## trigonal indium gallium aluminum antimonide (InGa3Al2Sb6) [P3m1, trigonal], Cd on the Ga site (site 3 of 3), sublattice concentration 1/9
PBEsol results
lattice constant a: 4.393 Å
lattice constant c: 21.52 Å
mean distance from the doped site to its 4 nearest neighbours: 2.755 Å
change in volume per atom: 0.356 %

## trigonal Ti3CN2 [P-3m1, trigonal]
PBEsol results
lattice constant a: 2.993 Å
lattice constant c: 14.68 Å

## tetragonal ordered BaZr0.5Ti0.5O3 [P4/mmm, tetragonal]
PBEsol results
lattice constant a: 5.750 Å
lattice constant c: 4.102 Å
density: 6.240 g/cm³
mean distance to the nearest neighbour: 2.174 Å
mean distance from Ba to its 12 nearest neighbours: 2.884 Å

## monoclinic indium copper oxide (InCu7O4) [C2/m, monoclinic]
PBEsol results
lattice constant a: 6.283 Å
lattice constant b: 5.911 Å
lattice constant c: 9.131 Å

## AgAl [R-3m], (11-20) surface, 8.8 Å film
WC results
density of states within about 0.2 eV of the Fermi level: 0.406 states/eV per atom

## 3R-MoSSe [R3m], Cl substituting for Se, 8.33% Cl
LDA results
calculated widest gap near the Fermi level: 0.570 eV
calculated gap between filled and empty levels: 0.000 eV
measured: MoSSe (P3m1): optical gap = 1.78 eV (film, 1 layer, 0 K, photoluminescence of the neutral exciton)

## MgCdZn2O4 [P3m1]
MACE-MPA-0 (machine-learned potential) results
remark: without LO-TO splitting
highest zone-center phonon frequency: 546 cm-1

## trigonal ordered Hf0.75Zr0.25Mn2 [P3m1, trigonal]
SevenNet-0 (machine-learned potential) results
volume: 14.2 Å³/atom

## Mo [Im-3m], neutral Mo vacancy, 32-atom cell, from the pure elements
PET-OMat-S (machine-learned potential) results
formation energy: 2.93 eV
measured: Mo (bcc, Im-3m): vacancy formation energy = 3.2 eV (monovacancy, quenching)

## rhombohedral Li-Sn compound Li5Sn2 (0001) surface [R-3m, rhombohedral], slab thickness = 6.6 Å
LDA results
density of states within about 0.2 eV of the Fermi level: 0.438 states/eV per atom

## monoclinic W2MoS5Se [Cm, monoclinic]
PET-MAD-S 1.6+D3(BJ) (machine-learned potential) results
lowest optical phonon at the zone centre (negative if imaginary): 132.6 cm⁻¹

## Na3Bi [Fm-3m], Sb substituting for Bi, 1 in 8
PBEsol results
substitution energy: -0.12 eV

## rhombohedral ordered In0.5GaAl0.5O3 [R3, rhombohedral], neutral In-on-Ga antisite defect (site 2 of 2), 40-atom supercell
LDA results
mean outward shift of the defect site's first shell of neighbours: 0.111 Å
largest shift of a host atom: 0.165 Å

## tetragonal lanthanum silver copper antimonide (La2AgCuSb4) [P-4m2, tetragonal]
PBEsol results
remark: doubtful
density of states within about 0.4 eV of the Fermi level: 0.302 states/eV per atom

## orthorhombic Nb-V compound NbV (010) surface [Cmmm, orthorhombic], slab thickness = 13.9 Å
PBEsol results
density of states within about 0.2 eV of the Fermi level: 1.425 states/eV per atom

## monoclinic CaSnGeO5 [C2/c, monoclinic]
PBEsol results
density: 5.021 g/cm³
mean distance to the nearest neighbour: 1.880 Å
lattice constant a: 6.786 Å
lattice constant b: 9.113 Å
lattice constant c: 7.265 Å
β of the conventional cell: 113.5 °